- Au5Sc4La (P4/mmm): r²SCAN average Bader volume per La atom 22.6 Å^3, average Bader volume per Sc atom 11.0 Å^3, average Bader volume per Au atom 27.9 Å^3
- C13HF9N2 (P-1): r2SCAN+rVV10 shifted to the HSE06 gap principal refractive index at 589 nm (15° from a) 1.52, n (λ = 589 nm, E at 30° to c) 1.93, index of refraction at 589 nm along a principal axis tilted 11° from b 2.05
- GdK3P2 (Ibam): r2SCAN+rVV10 effective mass of holes in the c direction 0.50 m_e, hole effective mass along the a axis 2.8 m_e, m_h* along b 22 m_e
- AgLaSi (Immm): r²SCAN n(La 5d) per atom summed over filled states 2.1, mean energy of the filled lanthanum 5d states measured from the Fermi level -2.28 eV, n(La 4f) per atom summed over filled states 0.2, mean energy of the filled lanthanum 4f states measured from the Fermi level -1.74 eV, n(Ag 4d) per atom summed over filled states 9.7, mean energy of the filled silver 4d states measured from the Fermi level -5.35 eV
- Mn3Cr2VP6O24 (P1): r2SCAN+U hole effective mass at 11° from [01−1] 13 m_e, hole effective mass at 9° from [1−1−1] 42 m_e
- Pt2YLaGe4 (Immm): r²SCAN density of states at the Fermi level with spin-orbit coupling 0.30 per eV per atom
- Mo4ErNa5O16 (I4_1/a): r²SCAN Mo–O nearest-neighbor distance 1.74 Å, Na–O nearest-neighbor distance 2.29 Å, Er–O nearest-neighbor distance 2.34 Å
- Mg2TiGa (P4/mmm): r²SCAN average Bader volume per Mg atom 6.7 Å^3, average Bader volume per Ti atom 21.1 Å^3, average Bader volume per Ga atom 33.8 Å^3
- C12H8F12I2N2 (P-1): r2SCAN+rVV10 shifted to the HSE06 gap direct-transition absorption onset at α = 1 × 10⁴ cm⁻¹ 5.45 eV, calculated optical absorption onset relative to E_g 0.08 eV, direct-transition absorption onset at α = 10 × 10⁴ cm⁻¹ 6.23 eV, direct absorption coefficient at 589 nm 0.00 per μm, ideal PCE at 0.5 μm absorber thickness (direct transitions only) 0.0 %
- CrLiGeTe3 (P2_1/m): r2SCAN+rVV10 E_hull 39 meV per atom, cohesive energy 3.31 eV per atom, ρ_calc 5.66 g/cc, ΔE_f with SOC -0.483 eV per atom
- Ba5H(BO3)3 (C2221): r²SCAN formation energy -2.85 eV per atom
- Np8CrS17 (C2/m): r²SCAN calculated band gap with SOC 0.00 eV
- Ni4ScBaP4 (P4/mmm): r²SCAN bulk modulus B_0 109 GPa
- Ga2S3 (I4_1md): r2SCAN+rVV10 hydrostatic bulk modulus 34.1 GPa; vs lab value: Ga2S3 (Cc): bulk modulus 47 GPa (powder, high-pressure X-ray diffraction)
- Sn5Sr6N2 (Pmmn): r²SCAN average Bader volume per Sr atom 21.6 Å^3, average Bader volume per Sn atom 42.5 Å^3, average Bader volume per N atom 22.5 Å^3
- Zn2AgCsCl6 (C2/c): r2SCAN+rVV10 hole mass 9° off the c-axis 9.9 m_e, hole effective mass at 9° from the a* axis 26 m_e, m_h* along b 27 m_e
- BiAg2TeO6 (R-3): r²SCAN formation energy -0.77 eV per atom
- Be2Rb4Cs2O5 (C2/m): r²SCAN average Bader volume per Cs atom 34.1 Å^3, average Bader volume per Rb atom 24.1 Å^3, average Bader volume per Be atom 1.8 Å^3, average Bader volume per O atom 19.1 Å^3
- InGeSbO6 (P4_2nm): r²SCAN stiffness coefficient c11 271 GPa, stiffness coefficient c12 176 GPa, stiffness coefficient c13 148 GPa, stiffness coefficient c33 462 GPa, stiffness coefficient c44 96.9 GPa, stiffness coefficient c66 208 GPa
- Zr2ON2 (P1): r2SCAN + spin-orbit coupling spin-splitting energy ΔE (VB) 0.00 meV, energy separation of the spin-split conduction bands 0.00 meV
- Ga3Ti5Mg (P6_3/mcm): r²SCAN modulus of the gallium nuclear quadrupole coupling e²Qq/h 13.1 MHz, highest nuclear quadrupole resonance frequency of gallium 6.55 MHz
- RhLi2KF6 (C2/c): r²SCAN Li–F nearest-neighbor distance 1.83 Å, Rh–F nearest-neighbor distance 1.97 Å, K–F nearest-neighbor distance 2.58 Å
- CuRh2Mg3YGd2 (Amm2): r²SCAN mean atomic volume 20.9 Å³/atom
- Eu2B5O9Br (Pnn2): r²SCAN density of states effective mass for electrons 0.39 m_e, conduction-band effective DOS at 300 K 6e+18 cm⁻³, spacing of the two lowest conduction bands in the spin channel of the CBM 0.36 eV, ΔE from CBM to opposite-spin CBM 0.30 eV, effective hole mass for density of states calculations 41 m_e, valence band effective density of states N_v at 300 K 6.5e+21 cm⁻³